Calculations on Ruddlesden–Popper bilayer strontium ruthenate in I4/mmm ((100)-plane biaxial strain: -0.75%) with PBE yield a calculated band gap Eg of 0.00 eV. With PBEsol, we obtain for In3Ga5N8 in P3m1 a calculated band gap Eg of 0.18 eV. Experimentally, MgO (rock-salt, Fm-3m) at ambient pressure has a band gap of 7.8 eV (approximate). With HSE06, we obtain for MgO (magnesia) in Fm-3m (pressure: 5 GPa) a calculated band gap Eg of 6.79 eV. When TiLa2ZnO6 (P21/c) is measured, the band gap is 3.9 eV (powder, diffuse reflectance). With LDA (VWN), we obtain for TiLa2ZnO6 in R-3 a calculated band gap Eg of 3.04 eV. With rVV10, we obtain for AlB2P3 in Amm2 a calculated band gap Eg of 0.88 eV. When Si0.5Ge0.5 (alloy, amorphous) is measured, the optical gap is 1.43 eV (film, hydrogenated a-Si,Ge:H, about 50 at.% Ge, magnetron sputtered, Tauc plot). Calculations on SiGe in Ama2 (on the lattice of SiSn) with LDA yield a calculated band gap Eg of 0.00 eV. Calculations on ordered Hf0.5Zr0.25Ti0.25O2 in I-4 ((100)-plane biaxial strain: +1.2%) with HSE06 yield a calculated band gap Eg of 5.11 eV. Calculations on HfZrV2Si4 in Pm (on the lattice of HfZrTi2Si4) with PBEsol yield a calculated band gap Eg of 0.00 eV. Experimentally, SnPbS2 (Pnma) has an optical gap of 1.05 eV. With LDA, we obtain for SnPbS2 in P-1 a calculated band gap Eg of 0.98 eV. Calculations on Mn3MgLi2O8 in R-3m with LAK yield a calculated band gap Eg of 2.02 eV. In experiments on unstrained PbV3 (A15, Pm-3n), the band gap is 0 eV (a metal, no gap). With LDA (VWN), we obtain for A15 PbV3 (uniaxial ε_[111] = +1.6%, ε⊥ = 0) a calculated band gap Eg of 0.00 eV. Calculations on Pt2Pd4Si3 in Amm2 with PBEsol yield a calculated band gap Eg of 0.00 eV.